- Fe (iron) (space group Fm3̄m), parallel spins: DFT (PBEsol) average volume per atom 10 Å^3/atom [expt.: Fe (Im-3m): volume 11.78 Å³/atom (298 K, diffraction)]
- CO2 (space group P42/mnm), at 1 GPa: r2SCAN+D3(BJ) average volume per atom 13 Å^3/atom [expt.: CO2 (Pa-3) at ambient pressure: volume 14.82 Å³/atom (150 K, diffraction)]
- C9H7N5 (space group P-1), at 4.5 GPa: PET-OMAD-S+D3(BJ) (machine-learned potential) average volume per atom 8 Å^3/atom [expt.: C9H7N5 (P-1) at ambient pressure: volume 10.68 Å³/atom (293 K, diffraction)]
- Ba₃Al₂GeSi (space group C2/m): PET-OMat-S (machine-learned potential) bulk modulus 33 GPa
- TaNi₆Cd (space group P4/mmm), ε_biax = -1% in the (001) plane: DFT (r2SCAN) reflectance R at λ = 589 nm 65.25 %, refractive index at 589 nm 2.788, extinction coefficient κ (λ = 589 nm) 4.212, refractive index at 193 nm 1.195, extinction coefficient κ (λ = 193 nm) 2.058
- VWCN (space group P3m1), -0.8% axial strain in the [11̄00] direction: MACE-MPA-0 (machine-learned potential) elastic strain energy 0.570 meV per atom, axial stress under uniaxial loading (tensile positive) -2.378 GPa
- La₂Co₂Si (space group R3̄m): MACE-MPA-0 (machine-learned potential) formation energy -0.4 eV/atom
- LaAg₇O₁₂ (space group Im3̄): MACE-MPA-0 (machine-learned potential) formation energy -0.6 eV/atom
- FeCo4Ga5 (space group P4/mmm): r2SCAN+rVV10 net magnetization 0.4 Bohr magnetons per atom
- Na₂HI (space group P4/mmm): DFT-LDA second-order elastic constant C12 16.26 GPa, second-order elastic constant C13 6.95 GPa, second-order elastic constant C33 45.94 GPa, second-order elastic constant C44 7.71 GPa, νH 0.257, aggregate compressional wave velocity VP 3.581 km/s
- Cu₉Zn₂ (space group C2/m): DFT (PBEsol) formation energy -0.1 eV/atom
- ordered Ga₀.₂Al₀.₈P (space group I4̄m2), lattice fixed to that of GaAl₄As₅: DFT (r2SCAN) (remark: doubtful) effective mass of electrons 0.37 m0
- ordered NiGe₀.₅Si₀.₅ (space group P2₁/m), ε_biax = +2% in the (001) plane: DFT (r2SCAN) a 5.338 angstrom, b 3.433 angstrom, lattice parameter c 5.616 angstrom, density 7.038 g cm⁻³, average nearest-neighbour interatomic distance 2.305 angstrom, min. Si–1NN distance 2.276 angstrom
- Ni₅LiP (space group P4/mmm), +4.5% axial strain in the [110] direction: PET-OMat-S (machine-learned potential) elastic strain energy 10.30 meV per atom, axial stress under uniaxial loading (tensile positive) 5.841 GPa
- MgCo₂F₆ (space group P3̄1m): DFT-LDA largest on-site spin moment 2.617 Bohr magnetons
- C₃H₉ClSi (space group P2₁/m): PET-OMat-S+D3(BJ) (machine-learned potential) average volume per atom 11 Å^3/atom [expt.: volume 11.72 Å³/atom (157 K, diffraction)]